crystal	symmetry	case	theory	work function [eV]	expt.
(111) CaF2-type cobalt disilicide surface	-	15.3 Å thick film	DFT (PBEsol)	5.1	CoSi2 (Fm-3m): work function 4.77 eV (photoemission in ultrahigh vacuum)
rhombohedral graphite (C)	R-3m	sheet, 1 layer	r2SCAN+rVV10	4.3	C (P63/mmc): work function 4.8 eV (film, 7 layers, Kelvin probe force microscopy in ultra-high vacuum)